Nb3Si3C4Ge2 (P3m1) (at 20 GPa) was studied in RPBE, where its density of states within about 0.4 eV of the Fermi energy equals 0.396 states/eV per atom.

Nb4Ta3ZrN8 (P3m1) was studied in LAK, where its density of states within about 0.4 eV of the Fermi energy equals 0.215 states/eV per atom.

Ta2W2Se5Te3 (P3m1) (+1.5% biaxial strain in the (0001) plane) was studied in r²SCAN+rVV10 (remark: doubtful: the average over energy may be far from the value at the Fermi level itself, and can even change the other way), where its density of states within about 0.4 eV of the Fermi energy equals 0.370 states/eV per atom.

Al2W3Zr3C4 (P3m1) was studied in optB86b-vdW, where its density of states within about 0.4 eV of the Fermi energy equals 0.431 states/eV per atom.

Tl2Pb2CuO6 (I4/mmm) (on the lattice of Tl2Ba2CuO6) was studied in r2SCAN, where its density of states within about 0.4 eV of the Fermi energy equals 0.073 states/eV per atom.

Within PBE, Al2TaTi5C4 (P3m1) is found to have a density of states within about 0.4 eV of the Fermi energy of 0.331 states/eV per atom.

Within PBE, Sn6Mn6Sc (P6/mmm) is found to have a density of states within about 0.4 eV of the Fermi energy of 0.571 states/eV per atom, a spin polarisation near the Fermi level of -15.50 % and a largest single-site spin moment (m_max) of 2.330 μB. Measurements on it find an ordered moment of 2.15 μB (powder, for Mn, 2 K, neutron diffraction).

Within LDA (VWN), Os2Zr (P6_3/mmc) (+2.4% biaxial strain in the (0001) plane) is found to have a density of states within about 0.4 eV of the Fermi energy of 0.961 states/eV per atom.